Relaxed structures from a DFT study of interstitial Co in InSe (R3m)

They can include metastable forms and reference structures, such as a clean host or a free molecule. Learned potentials proposed many of the starting structures, and made any amorphous part.

A periodic cell (CoIn64Se64, charge -1), relaxed in r2SCAN+rVV10:
129
Lattice="-16.0767 0 0 -8.0384 -13.9229 0 -8.0384 -4.641 16.8348" pbc="T T T"
In -24.112 -13.919 2.761
In -20.095 -13.921 2.762
In -16.078 -13.92 2.761
In -12.056 -13.92 2.761
In -22.105 -10.441 2.763
In -18.086 -10.442 2.761
In -14.067 -10.436 2.768
In -10.046 -10.436 2.767
In -20.097 -6.964 2.761
In -16.07 -6.963 2.766
In -12.056 -6.96 2.765
In -8.043 -6.963 2.767
In -18.085 -3.48 2.762
In -14.06 -3.484 2.766
In -10.053 -3.484 2.767
In -6.029 -3.481 2.761
Se -20.095 -11.602 4.032
Se -16.076 -11.601 4.034
Se -12.056 -11.601 4.032
Se -8.036 -11.602 4.035
Se -18.084 -8.122 4.029
Se -14.061 -8.119 4.046
Se -10.051 -8.119 4.045
Se -6.03 -8.122 4.034
Se -16.074 -4.641 4.031
Se -12.056 -4.647 4.048
Se -8.038 -4.642 4.032
Se -4.018 -4.644 4.031
Se -14.065 -1.162 4.03
Se -10.048 -1.161 4.031
Se -6.028 -1.16 4.029
Se -2.007 -1.159 4.03
Se -24.129 -13.931 7.13
Se -20.106 -13.936 7.135
Se -16.076 -13.929 7.126
Se -12.064 -13.922 7.132
Se -18.096 -10.452 7.132
Se -22.119 -10.442 7.133
Se -14.086 -10.436 7.088
Se -10.043 -10.435 7.088
Se -20.115 -6.959 7.128
Se -16.084 -6.986 7.091
Se -8.061 -6.974 7.097
Se -18.091 -3.492 7.134
Se -14.062 -3.483 7.089
Se -10.072 -3.486 7.097
Se -6.044 -3.489 7.135
Se -12.074 -6.964 7.233
In -22.118 -12.767 8.394
In -18.091 -12.774 8.394
In -14.071 -12.736 8.391
In -10.057 -12.735 8.392
In -20.105 -9.281 8.393
In -16.071 -9.283 8.393
In -12.064 -9.345 8.421
In -8.064 -9.272 8.396
In -18.074 -5.824 8.392
In -14.139 -5.777 8.428
In -10.019 -5.775 8.437
In -6.069 -5.818 8.397
In -16.061 -2.342 8.393
In -12.069 -2.348 8.398
In -8.072 -2.337 8.393
In -4.027 -2.325 8.393
Co -12.068 -6.978 9.818
In -12.052 -9.339 11.146
In -24.095 -16.263 11.182
In -20.098 -16.272 11.183
In -16.1 -16.258 11.182
In -28.134 -16.246 11.185
In -22.11 -12.77 11.183
In -18.082 -12.77 11.183
In -26.123 -12.742 11.182
In -14.068 -12.739 11.181
In -24.135 -9.277 11.182
In -20.096 -9.279 11.181
In -16.059 -9.275 11.179
In -22.124 -5.818 11.186
In -18.06 -5.819 11.182
In -14.105 -5.784 11.15
In -9.999 -5.782 11.161
Se -20.095 -13.935 12.444
Se -12.057 -13.919 12.443
Se -22.108 -10.444 12.442
Se -18.083 -10.445 12.442
Se -12.052 -6.966 12.367
Se -18.082 -3.49 12.445
Se -6.034 -3.486 12.445
Se -24.118 -13.933 12.451
Se -16.07 -13.929 12.451
Se -14.071 -10.435 12.476
Se -10.04 -10.442 12.484
Se -20.09 -6.96 12.454
Se -16.071 -6.978 12.48
Se -8.036 -6.979 12.484
Se -14.061 -3.486 12.48
Se -10.056 -3.481 12.483
Se -28.135 -16.246 15.54
Se -24.115 -16.244 15.541
Se -20.098 -16.246 15.538
Se -16.078 -16.244 15.543
Se -26.128 -12.763 15.544
Se -22.108 -12.766 15.544
Se -18.088 -12.764 15.544
Se -14.068 -12.764 15.545
Se -24.117 -9.283 15.54
Se -20.097 -9.28 15.542
Se -16.077 -9.283 15.538
Se -12.058 -9.275 15.53
Se -22.108 -5.801 15.544
Se -18.086 -5.803 15.543
Se -14.063 -5.806 15.533
Se -10.055 -5.806 15.534
In -26.126 -15.085 16.81
In -22.104 -15.086 16.813
In -18.09 -15.085 16.812
In -14.066 -15.085 16.812
In -24.117 -11.602 16.812
In -20.098 -11.601 16.812
In -16.077 -11.6 16.812
In -12.059 -11.594 16.808
In -22.108 -8.123 16.812
In -18.084 -8.123 16.812
In -14.067 -8.122 16.808
In -10.05 -8.122 16.809
In -20.096 -4.641 16.811
In -16.072 -4.643 16.807
In -12.059 -4.642 16.807
In -8.045 -4.643 16.808

A periodic cell (CoIn24Se24, charge +1, atomic moments summing to 1.9 μB), relaxed in r2SCAN+rVV10:
49
Lattice="-8.0384 2.3205 -8.4174 -2.0096 -8.1217 -8.4174 -10.048 1.1602 8.4174" pbc="T T T"
In -10.06 -5.83 -14.072
Se -10.042 -3.498 -12.812
Se -10.052 -5.794 -9.734
Se -6.06 -5.83 -9.724
Se -12.065 -2.308 -9.724
Se -8.05 -2.325 -9.7
In -4.045 -4.729 -8.492
In -16.083 -4.613 -8.452
In -8.057 -4.653 -8.436
In -12.042 -4.62 -8.448
In -10.07 -1.154 -8.434
In -8.06 2.288 -8.438
In -16.075 -4.606 -5.669
In -12.038 -4.619 -5.66
In -8.048 -4.647 -5.654
In -14.073 -1.162 -5.66
In -4.039 -4.72 -5.618
In -6.033 -1.16 -5.63
In -10.063 -1.146 -5.649
In -12.062 2.284 -5.649
Se -14.064 -5.768 -4.386
Se -10.048 -5.795 -4.368
Se -6.044 -5.828 -4.375
Se -16.081 -2.307 -4.365
Se -12.059 -2.314 -4.372
Se -8.034 -2.317 -4.398
Se -3.989 -2.337 -4.391
Se -14.074 1.148 -4.368
Se -10.045 1.157 -4.356
Se -6.009 1.154 -4.401
Se -12.057 -4.665 -1.291
Se -8.057 -4.627 -1.32
Se -14.05 -1.185 -1.298
Se -6.036 -1.17 -1.317
Se -2.025 -1.169 -1.312
Se -10.04 -1.148 -1.288
Se -16.077 2.315 -1.29
Se -12.057 2.356 -1.315
In -16.093 -0.001 -0.068
In -12.018 0.062 -0.082
In -10.053 -3.478 -0.025
In -6.045 -3.483 -0.031
In -8.016 0.017 -0.03
In -4.035 -0.035 -0.021
Co -14.011 -1.201 1.362
In -10.043 -3.482 2.754
In -8.012 0.019 2.756
In -12.011 0.06 2.791
Se -10.035 -1.15 4.011

A periodic cell (CoIn64Se64, charge +1, atomic moments summing to 1.9 μB), relaxed in r2SCAN+rVV10 with forces of up to 0.13 eV/Å left:
129
Lattice="-16.0767 0 0 -8.0384 -13.9229 0 -8.0384 -4.641 16.8348" pbc="T T T"
In -6.032 -3.472 0.198
In -8.033 -6.95 2.749
In -24.116 -13.91 2.765
In -20.098 -13.91 2.761
In -16.085 -13.909 2.761
In -12.05 -13.91 2.76
In -22.106 -10.429 2.764
In -18.092 -10.431 2.752
In -14.066 -10.428 2.764
In -10.042 -10.432 2.751
In -16.073 -6.951 2.765
In -12.057 -6.952 2.761
In -20.098 -6.949 2.756
In -18.084 -3.462 2.76
In -14.067 -3.464 2.753
In -10.05 -3.463 2.753
In -6.026 -3.465 2.962
Se -20.099 -11.591 4.029
Se -16.083 -11.589 4.025
Se -12.051 -11.592 4.024
Se -8.039 -11.59 4.031
Se -18.093 -8.113 4.024
Se -14.064 -8.111 4.039
Se -10.04 -8.113 4.019
Se -6.029 -8.105 4.031
Se -16.076 -4.626 4.025
Se -12.057 -4.626 4.021
Se -10.05 -1.151 4.034
Se -2.012 -1.15 4.039
Se -14.069 -1.149 4.03
Se -14.068 -15.014 4.077
Se -20.05 -4.656 4.08
Se -8.084 -4.656 4.072
Se -24.117 -13.93 7.122
Se -20.091 -13.93 7.123
Se -18.111 -10.464 7.099
Se -14.065 -10.478 7.099
Se -10.024 -10.462 7.102
Se -22.105 -10.441 7.123
Se -16.101 -6.959 7.099
Se -12.035 -6.961 7.101
Se -14.067 -3.454 7.094
Se -16.071 -13.934 7.16
Se -12.062 -13.933 7.159
Se -20.089 -6.96 7.168
Se -8.047 -6.96 7.168
Se -18.088 -3.5 7.166
Se -10.048 -3.501 7.167
Se -6.03 -3.49 7.151
In -16.086 -9.299 8.323
In -12.046 -9.299 8.331
In -14.067 -5.79 8.314
In -26.115 -12.767 8.401
In -22.103 -12.765 8.386
In -18.092 -12.766 8.403
In -14.066 -12.763 8.429
In -24.111 -9.296 8.404
In -20.096 -9.296 8.404
In -22.105 -5.806 8.427
In -18.069 -5.817 8.442
In -10.065 -5.817 8.443
In -20.096 -2.33 8.423
In -16.069 -2.319 8.4
In -12.064 -2.318 8.403
In -8.038 -2.331 8.425
In -16.092 -9.313 11.101
In -12.041 -9.303 11.111
In -14.063 -5.773 11.091
In -16.071 -16.251 11.214
In -28.136 -16.249 11.211
In -24.104 -16.243 11.189
In -20.101 -16.243 11.191
In -26.117 -12.762 11.189
In -22.102 -12.762 11.178
In -18.088 -12.763 11.192
In -14.064 -12.765 11.229
In -24.117 -9.292 11.192
In -20.091 -9.292 11.193
In -22.104 -5.799 11.216
In -18.075 -5.805 11.247
In -10.057 -5.807 11.247
Se -24.109 -13.925 12.46
Se -20.099 -13.924 12.463
Se -16.078 -13.919 12.479
Se -12.05 -13.918 12.478
Se -22.105 -10.448 12.465
Se -18.061 -10.435 12.457
Se -14.068 -10.358 12.455
Se -10.072 -10.435 12.456
Se -20.087 -6.975 12.483
Se -15.96 -7.035 12.453
Se -12.168 -7.026 12.461
Se -8.045 -6.976 12.482
Se -18.072 -3.482 12.482
Se -14.066 -3.513 12.456
Se -10.06 -3.483 12.484
Se -6.027 -3.485 12.495
Co -14.106 -8.009 14.135
Se -28.143 -16.234 15.529
Se -24.115 -16.243 15.534
Se -20.103 -16.244 15.533
Se -16.075 -16.236 15.53
Se -22.107 -12.753 15.538
Se -14.067 -12.763 15.506
Se -26.136 -12.739 15.533
Se -18.077 -12.74 15.53
Se -24.133 -9.273 15.537
Se -20.084 -9.27 15.534
Se -16.006 -9.223 15.544
Se -22.109 -5.79 15.529
Se -18.103 -5.786 15.507
Se -10.039 -5.789 15.508
Se -12.135 -9.224 15.55
Se -14.075 -5.861 15.572
In -16.072 -18.55 16.809
In -28.146 -18.548 16.806
In -26.132 -15.07 16.797
In -22.107 -15.074 16.812
In -18.084 -15.07 16.797
In -14.07 -15.077 16.808
In -24.117 -11.594 16.814
In -20.093 -11.591 16.81
In -16.052 -11.6 16.788
In -12.081 -11.599 16.794
In -22.107 -8.11 16.799
In -18.085 -8.085 16.792
In -10.053 -8.088 16.798
In -16.114 -4.636 16.8
In -12.024 -4.638 16.8

A periodic cell (CoIn64Se64, charge -1), relaxed in r2SCAN+rVV10:
129
Lattice="-16.0767 0 0 -8.0384 -13.9229 0 -8.0384 -4.641 16.8348" pbc="T T T"
In -14.078 -10.469 2.719
In -10.046 -10.47 2.72
In -16.104 -6.96 2.719
In -8.021 -6.959 2.72
In -14.088 -3.468 2.718
In -10.036 -3.47 2.719
In -24.109 -13.921 2.765
In -20.1 -13.934 2.765
In -16.09 -13.922 2.764
In -12.061 -13.918 2.755
In -22.116 -10.442 2.766
In -18.084 -10.443 2.765
In -20.1 -6.977 2.764
In -12.062 -6.966 2.76
In -18.082 -3.49 2.755
In -6.041 -3.489 2.755
Se -20.1 -11.606 4.023
Se -16.074 -11.606 4.031
Se -12.062 -11.595 4.013
Se -8.049 -11.605 4.032
Se -18.086 -8.121 4.031
Se -14.104 -8.145 3.959
Se -10.02 -8.146 3.959
Se -6.038 -8.12 4.032
Se -16.071 -4.651 4.012
Se -8.052 -4.65 4.014
Se -12.063 -4.607 3.958
Se -4.023 -4.645 4.015
Se -14.073 -1.171 4.031
Se -10.05 -1.172 4.03
Se -6.033 -1.164 4.015
Se -2.013 -1.165 4.015
Se -12.06 -6.966 6.443
Se -24.122 -13.931 7.142
Se -20.097 -13.938 7.131
Se -16.072 -13.93 7.14
Se -12.057 -13.928 7.119
Se -22.116 -10.441 7.134
Se -18.075 -10.44 7.136
Se -20.096 -6.962 7.14
Se -18.086 -3.485 7.119
Se -6.031 -3.487 7.116
Se -14.004 -10.398 7.198
Se -10.114 -10.397 7.196
Se -16.005 -6.934 7.2
Se -8.114 -6.934 7.198
Se -14.057 -3.566 7.196
Se -10.059 -3.565 7.197
In -12.059 -8.878 8.334
In -13.716 -6.01 8.334
In -10.403 -6.01 8.333
In -22.105 -12.767 8.393
In -18.088 -12.767 8.393
In -14.051 -12.741 8.39
In -10.065 -12.739 8.392
In -20.096 -9.289 8.394
In -16.052 -9.272 8.403
In -8.064 -9.273 8.399
In -18.058 -5.804 8.392
In -6.06 -5.806 8.389
In -16.06 -2.353 8.391
In -12.059 -2.352 8.398
In -8.054 -2.353 8.389
In -4.021 -2.327 8.382
Co -12.058 -6.966 10.138
In -20.095 -16.268 11.171
In -28.133 -16.247 11.162
In -24.132 -16.244 11.165
In -16.061 -16.246 11.163
In -26.128 -12.784 11.166
In -22.102 -12.765 11.175
In -18.089 -12.767 11.175
In -14.063 -12.78 11.165
In -24.132 -9.276 11.173
In -20.096 -9.29 11.177
In -16.061 -9.278 11.176
In -22.096 -5.796 11.164
In -18.096 -5.797 11.166
In -12.057 -9.207 11.282
In -13.999 -5.845 11.282
In -10.117 -5.846 11.281
Se -24.114 -13.928 12.442
Se -20.096 -13.931 12.443
Se -16.076 -13.929 12.44
Se -12.059 -13.939 12.446
Se -14.067 -10.476 12.447
Se -10.046 -10.478 12.445
Se -22.109 -10.445 12.444
Se -18.085 -10.447 12.445
Se -20.097 -6.965 12.441
Se -16.102 -6.953 12.448
Se -8.013 -6.952 12.446
Se -18.098 -3.481 12.446
Se -14.093 -3.468 12.444
Se -10.022 -3.47 12.444
Se -6.017 -3.48 12.443
Se -12.058 -6.965 12.751
Se -24.134 -16.254 15.529
Se -20.1 -16.261 15.508
Se -16.068 -16.253 15.529
Se -26.141 -12.777 15.529
Se -22.11 -12.768 15.534
Se -18.093 -12.766 15.536
Se -14.061 -12.778 15.53
Se -24.131 -9.281 15.507
Se -20.1 -9.289 15.536
Se -16.071 -9.281 15.507
Se -22.107 -5.791 15.528
Se -18.094 -5.791 15.529
Se -28.139 -16.248 15.559
Se -12.062 -9.298 15.56
Se -14.082 -5.802 15.561
Se -10.041 -5.8 15.561
In -26.126 -15.086 16.817
In -22.11 -15.103 16.777
In -18.091 -15.102 16.778
In -14.076 -15.087 16.818
In -24.131 -11.6 16.777
In -20.102 -11.609 16.815
In -16.069 -11.6 16.778
In -12.063 -11.621 16.819
In -22.122 -8.12 16.776
In -18.079 -8.12 16.778
In -14.078 -8.132 16.811
In -10.046 -8.13 16.81
In -20.101 -4.651 16.818
In -24.106 -4.638 16.82
In -16.093 -4.639 16.819
In -12.062 -4.64 16.811

A periodic cell (CoIn64Se64, atomic moments summing to 1.1 μB), relaxed in r2SCAN+rVV10:
129
Lattice="-16.0767 0 0 -8.0384 -13.9229 0 -8.0384 -4.641 16.8348" pbc="T T T"
In -24.11 -13.919 2.769
In -20.095 -13.923 2.764
In -16.08 -13.919 2.77
In -12.057 -13.919 2.768
In -22.106 -10.44 2.764
In -18.084 -10.439 2.764
In -14.066 -10.445 2.758
In -10.047 -10.445 2.758
In -20.095 -6.966 2.77
In -16.08 -6.958 2.758
In -12.057 -6.961 2.751
In -8.034 -6.958 2.758
In -18.083 -3.481 2.768
In -14.07 -3.478 2.758
In -10.044 -3.478 2.758
In -6.03 -3.481 2.768
Se -20.095 -11.602 4.034
Se -16.075 -11.598 4.039
Se -12.057 -11.597 4.037
Se -8.039 -11.597 4.039
Se -18.081 -8.121 4.04
Se -14.068 -8.122 4.023
Se -10.046 -8.122 4.023
Se -6.033 -8.121 4.039
Se -16.072 -4.643 4.037
Se -12.057 -4.639 4.023
Se -8.042 -4.642 4.037
Se -4.018 -4.643 4.035
Se -14.064 -1.163 4.039
Se -10.05 -1.163 4.039
Se -6.03 -1.158 4.035
Se -2.006 -1.158 4.035
Se -12.061 -6.959 6.886
Se -24.117 -13.92 7.125
Se -20.096 -13.922 7.122
Se -16.076 -13.92 7.124
Se -12.058 -13.925 7.117
Se -22.11 -10.438 7.123
Se -18.085 -10.437 7.122
Se -14.051 -10.435 7.15
Se -10.065 -10.436 7.149
Se -20.096 -6.958 7.124
Se -16.066 -6.947 7.149
Se -8.051 -6.945 7.149
Se -18.091 -3.476 7.117
Se -10.044 -3.493 7.149
Se -6.026 -3.476 7.116
Se -14.073 -3.495 7.15
In -12.058 -9.178 8.349
In -13.981 -5.85 8.35
In -10.138 -5.848 8.348
In -22.105 -12.759 8.394
In -18.088 -12.758 8.393
In -14.062 -12.767 8.397
In -10.055 -12.767 8.398
In -20.097 -9.28 8.394
In -16.073 -9.277 8.401
In -8.044 -9.276 8.401
In -18.091 -5.79 8.397
In -6.026 -5.79 8.396
In -16.087 -2.318 8.398
In -12.059 -2.322 8.401
In -8.029 -2.318 8.396
In -4.02 -2.318 8.393
Co -12.054 -6.957 9.787
In -28.132 -16.239 11.182
In -24.123 -16.239 11.181
In -20.093 -16.245 11.177
In -16.066 -16.241 11.179
In -26.129 -12.765 11.18
In -22.103 -12.757 11.182
In -18.086 -12.758 11.182
In -14.059 -12.766 11.18
In -24.118 -9.275 11.177
In -20.094 -9.279 11.182
In -16.07 -9.274 11.177
In -12.057 -9.173 11.225
In -10.136 -5.85 11.225
In -22.101 -5.788 11.18
In -18.088 -5.787 11.18
In -13.974 -5.845 11.225
Se -14.048 -10.434 12.427
Se -10.065 -10.433 12.427
Se -16.061 -6.942 12.425
Se -8.05 -6.944 12.427
Se -14.071 -3.492 12.428
Se -10.04 -3.496 12.427
Se -24.114 -13.919 12.453
Se -20.094 -13.922 12.453
Se -16.074 -13.92 12.452
Se -12.056 -13.924 12.461
Se -22.106 -10.437 12.454
Se -18.082 -10.437 12.454
Se -20.094 -6.956 12.452
Se -18.089 -3.474 12.461
Se -6.023 -3.475 12.46
Se -12.057 -6.957 12.695
Se -28.135 -16.243 15.544
Se -24.116 -16.246 15.538
Se -20.096 -16.249 15.533
Se -16.076 -16.246 15.538
Se -26.128 -12.763 15.539
Se -22.109 -12.765 15.539
Se -18.084 -12.764 15.538
Se -14.065 -12.762 15.538
Se -24.12 -9.279 15.533
Se -20.096 -9.278 15.539
Se -16.073 -9.28 15.533
Se -22.107 -5.799 15.538
Se -18.085 -5.799 15.537
Se -12.059 -9.285 15.553
Se -14.071 -5.799 15.554
Se -10.045 -5.799 15.554
In -26.123 -15.083 16.811
In -22.105 -15.087 16.806
In -18.087 -15.087 16.806
In -14.069 -15.082 16.811
In -24.118 -11.599 16.806
In -20.096 -11.602 16.801
In -16.074 -11.599 16.806
In -12.058 -11.608 16.818
In -22.11 -8.12 16.806
In -18.082 -8.12 16.806
In -14.071 -8.123 16.818
In -10.045 -8.123 16.818
In -20.096 -4.643 16.811
In -16.083 -4.637 16.818
In -12.058 -4.637 16.818
In -8.032 -4.638 16.818

A periodic cell (CoIn64Se64, charge +2, atomic moments summing to 2.7 μB), relaxed in r2SCAN+rVV10 with forces of up to 0.11 eV/Å left:
129
Lattice="-16.0767 0 0 -8.0384 -13.9229 0 -8.0384 -4.641 16.8348" pbc="T T T"
In -23.966 -13.836 0.061
In -12.205 -13.837 0.059
In -18.086 -3.649 0.059
In -24.085 -13.905 2.84
In -20.093 -13.917 2.759
In -16.076 -13.916 2.76
In -12.085 -13.904 2.839
In -22.1 -10.44 2.76
In -18.084 -10.44 2.77
In -14.067 -10.442 2.758
In -10.045 -10.44 2.778
In -20.089 -6.961 2.76
In -16.078 -6.959 2.758
In -12.06 -6.962 2.757
In -8.031 -6.962 2.759
In -18.084 -3.512 2.839
In -14.064 -3.478 2.777
In -10.046 -3.473 2.759
In -6.027 -3.479 2.78
Se -20.097 -11.602 4.035
Se -16.071 -11.601 4.035
Se -18.082 -8.117 4.035
Se -14.072 -8.123 4.023
Se -10.046 -8.113 4.032
Se -6.019 -8.122 4.027
Se -12.049 -4.643 4.032
Se -8.043 -4.643 4.033
Se -10.046 -1.151 4.026
Se -2.009 -1.159 4.032
Se -12.059 -11.576 4.064
Se -8.032 -11.576 4.064
Se -16.054 -4.653 4.064
Se -4.036 -4.655 4.064
Se -14.041 -1.168 4.064
Se -6.051 -1.167 4.065
Se -12.148 -7.014 7.018
Se -7.945 -7.014 7.019
Se -10.046 -3.376 7.019
Se -24.11 -13.923 7.133
Se -20.096 -13.912 7.14
Se -16.071 -13.913 7.138
Se -12.058 -13.921 7.131
Se -22.097 -10.449 7.139
Se -18.083 -10.441 7.117
Se -14.071 -10.449 7.138
Se -10.046 -10.45 7.127
Se -20.084 -6.964 7.138
Se -16.084 -6.965 7.139
Se -18.083 -3.484 7.132
Se -14.069 -3.478 7.129
Se -6.021 -3.476 7.125
In -10.047 -5.802 7.945
In -28.121 -16.237 8.401
In -26.122 -12.774 8.403
In -22.107 -12.764 8.417
In -14.06 -12.764 8.416
In -18.083 -12.749 8.404
In -20.083 -9.288 8.404
In -16.084 -9.288 8.404
In -12.057 -9.29 8.377
In -8.034 -9.29 8.377
In -18.084 -5.797 8.416
In -14.074 -5.8 8.378
In -6.017 -5.797 8.375
In -16.083 -2.316 8.405
In -12.061 -2.313 8.378
In -8.029 -2.313 8.376
In -10.047 -5.802 10.697
In -28.103 -16.227 11.191
In -24.135 -16.227 11.194
In -20.167 -16.233 11.175
In -15.996 -16.233 11.173
In -26.118 -12.79 11.193
In -22.105 -12.763 11.207
In -18.081 -12.755 11.189
In -14.056 -12.764 11.206
In -24.141 -9.348 11.175
In -20.086 -9.282 11.188
In -16.076 -9.283 11.189
In -12.021 -9.347 11.175
In -18.081 -5.794 11.205
In -22.057 -5.738 11.172
In -14.105 -5.739 11.175
Se -11.933 -6.89 12.338
Se -8.154 -6.889 12.333
Se -10.043 -3.618 12.332
Se -24.11 -13.922 12.482
Se -20.081 -13.941 12.468
Se -16.081 -13.941 12.466
Se -12.051 -13.923 12.48
Se -10.043 -10.466 12.49
Se -22.113 -10.422 12.467
Se -18.082 -10.441 12.473
Se -14.05 -10.423 12.466
Se -20.113 -6.957 12.466
Se -16.05 -6.958 12.467
Se -18.081 -3.478 12.481
Se -14.084 -3.467 12.49
Se -6.002 -3.467 12.487
Co -10.04 -5.792 13.491
Se -28.132 -16.241 15.539
Se -24.116 -16.243 15.539
Se -20.09 -16.241 15.531
Se -16.082 -16.241 15.531
Se -26.125 -12.763 15.54
Se -22.098 -12.759 15.526
Se -18.084 -12.771 15.542
Se -14.072 -12.76 15.53
Se -24.11 -9.277 15.532
Se -20.101 -9.277 15.542
Se -16.068 -9.277 15.544
Se -12.062 -9.277 15.532
Se -22.107 -5.806 15.531
Se -18.087 -5.806 15.528
Se -14.066 -5.807 15.532
Se -10.046 -5.799 15.845
In -26.123 -15.082 16.817
In -22.112 -15.069 16.803
In -18.085 -15.08 16.826
In -14.059 -15.071 16.804
In -24.106 -11.615 16.803
In -20.092 -11.6 16.808
In -16.077 -11.6 16.81
In -12.064 -11.614 16.805
In -22.101 -8.122 16.825
In -18.084 -8.122 16.81
In -14.069 -8.122 16.828
In -20.081 -4.639 16.804
In -16.091 -4.64 16.804

A periodic cell (CoIn64Se64, charge +1, atomic moments summing to 1.9 μB), relaxed in r2SCAN+rVV10 with forces of up to 0.12 eV/Å left:
129
Lattice="-16.0767 0 0 -8.0384 -13.9229 0 -8.0384 -4.641 16.8348" pbc="T T T"
In -12.058 -7.116 0.048
In -14.179 -3.425 0.043
In -9.935 -3.43 0.044
In -24.117 -13.922 2.757
In -20.091 -13.927 2.769
In -16.074 -13.923 2.756
In -12.054 -13.925 2.76
In -14.066 -10.456 2.757
In -10.044 -10.452 2.754
In -22.105 -10.447 2.75
In -18.079 -10.447 2.751
In -20.093 -6.956 2.751
In -16.075 -6.96 2.772
In -12.053 -7.001 2.825
In -8.037 -6.966 2.77
In -18.086 -3.477 2.754
In -14.092 -3.467 2.821
In -10.021 -3.465 2.821
In -6.02 -3.475 2.755
Se -20.093 -11.6 4.024
Se -16.076 -11.61 4.029
Se -12.054 -11.607 4.03
Se -8.037 -11.607 4.027
Se -18.092 -8.128 4.024
Se -6.019 -8.129 4.024
Se -12.057 -4.647 4.026
Se -4.016 -4.638 4.024
Se -6.029 -1.159 4.03
Se -2.007 -1.163 4.031
Se -14.086 -8.146 4.054
Se -10.025 -8.148 4.059
Se -8.012 -4.65 4.051
Se -16.099 -4.649 4.058
Se -14.07 -1.139 4.056
Se -10.043 -1.139 4.061
Se -22.167 -10.47 7.042
Se -18.022 -10.475 7.042
Se -20.094 -6.876 7.037
Se -24.12 -13.913 7.129
Se -20.097 -13.917 7.123
Se -16.071 -13.918 7.126
Se -12.059 -13.913 7.105
Se -14.057 -10.444 7.128
Se -10.055 -10.444 7.128
Se -16.072 -6.957 7.103
Se -12.06 -6.964 7.123
Se -8.051 -6.956 7.11
Se -18.083 -3.455 7.115
Se -14.069 -3.474 7.128
Se -10.049 -3.469 7.125
Se -6.033 -3.453 7.114
In -20.092 -9.269 8.071
In -24.112 -16.23 8.402
In -16.079 -16.232 8.404
In -12.057 -16.223 8.388
In -22.106 -12.757 8.388
In -18.083 -12.763 8.386
In -14.057 -12.763 8.398
In -10.059 -12.762 8.399
In -16.065 -9.27 8.377
In -12.055 -9.277 8.406
In -8.047 -9.272 8.381
In -18.069 -5.778 8.363
In -14.064 -5.797 8.392
In -10.057 -5.79 8.392
In -6.043 -5.778 8.359
In -12.058 -2.316 8.399
In -20.095 -9.29 10.829
In -22.161 -5.792 11.148
In -28.132 -16.23 11.177
In -24.103 -16.232 11.192
In -20.097 -16.248 11.189
In -16.083 -16.235 11.194
In -26.122 -12.751 11.187
In -22.07 -12.771 11.182
In -18.116 -12.778 11.18
In -14.064 -12.75 11.186
In -12.056 -9.26 11.196
In -24.116 -9.227 11.175
In -16.07 -9.229 11.171
In -18.035 -5.794 11.155
In -14.058 -5.784 11.185
In -10.062 -5.781 11.184
Se -22.068 -10.402 12.429
Se -18.121 -10.408 12.423
Se -14.086 -10.422 12.449
Se -20.102 -6.952 12.396
Se -18.086 -3.486 12.443
Se -6.024 -3.49 12.444
Se -24.096 -13.899 12.454
Se -20.096 -13.931 12.482
Se -16.091 -13.901 12.453
Se -12.056 -13.915 12.463
Se -10.027 -10.422 12.45
Se -16.067 -6.943 12.478
Se -12.06 -6.943 12.47
Se -8.054 -6.937 12.474
Se -14.064 -3.475 12.471
Se -10.053 -3.472 12.471
Co -20.089 -9.167 13.398
Se -28.134 -16.266 15.535
Se -24.114 -16.259 15.522
Se -20.098 -16.257 15.529
Se -16.08 -16.257 15.523
Se -26.114 -12.768 15.539
Se -22.108 -12.778 15.527
Se -18.087 -12.771 15.525
Se -14.077 -12.766 15.538
Se -24.112 -9.294 15.525
Se -16.076 -9.292 15.527
Se -12.057 -9.287 15.522
Se -22.106 -5.814 15.525
Se -18.092 -5.819 15.524
Se -14.068 -5.809 15.529
Se -10.05 -5.808 15.53
Se -20.098 -9.306 15.799
In -26.122 -15.095 16.799
In -22.11 -15.106 16.801
In -18.084 -15.101 16.797
In -14.067 -15.094 16.798
In -24.107 -11.609 16.817
In -16.082 -11.607 16.816
In -12.056 -11.606 16.799
In -14.057 -8.126 16.799
In -10.053 -8.128 16.798
In -20.096 -4.657 16.814
In -12.058 -4.65 16.807
In -16.076 -4.648 16.799
In -8.042 -4.646 16.802

A periodic cell (CoIn24Se24, charge +1, atomic moments summing to 1.8 μB), relaxed in r2SCAN+rVV10 with forces of up to 0.14 eV/Å left:
49
Lattice="-8.0384 2.3205 -8.4174 -2.0096 -8.1217 -8.4174 -10.048 1.1602 8.4174" pbc="T T T"
In -10.038 -5.834 -14.057
Se -10.022 -3.512 -12.78
Se -10.046 -5.788 -9.707
Se -6.057 -5.831 -9.716
Se -12.059 -2.306 -9.713
Se -8.041 -2.316 -9.682
In -4.032 -4.777 -8.455
In -16.078 -4.612 -8.426
In -12.04 -4.613 -8.427
In -8.043 -4.648 -8.42
In -10.069 -1.151 -8.419
In -8.041 2.297 -8.43
In -4.022 -4.782 -5.628
In -16.064 -4.612 -5.639
In -12.035 -4.616 -5.635
In -8.032 -4.645 -5.638
In -14.061 -1.164 -5.641
In -10.055 -1.151 -5.633
In -6.042 -1.123 -5.596
In -12.062 2.278 -5.633
Se -10.037 -5.793 -4.359
Se -6.04 -5.837 -4.355
Se -3.985 -2.384 -4.44
Se -8.027 -2.318 -4.376
Se -14.055 -5.767 -4.346
Se -16.07 -2.305 -4.347
Se -12.051 -2.31 -4.345
Se -14.063 1.139 -4.341
Se -10.034 1.158 -4.349
Se -5.996 1.166 -4.347
Se -12.039 -4.664 -1.289
Se -8.05 -4.625 -1.295
Se -6.032 -1.171 -1.303
Se -2.015 -1.164 -1.293
Se -10.038 -1.142 -1.263
Se -16.063 2.331 -1.299
Se -12.054 2.365 -1.298
Se -14.045 -1.213 -1.2
In -10.048 -3.475 -0.005
In -6.036 -3.481 -0.013
In -16.115 0.043 -0.045
In -8.007 0.018 -0.01
In -4.033 -0.033 -0.008
In -11.998 0.084 -0.044
Co -14.061 -1.061 1.371
In -10.038 -3.485 2.775
In -7.999 0.011 2.777
In -11.992 0.07 2.819
Se -10.024 -1.152 4.034
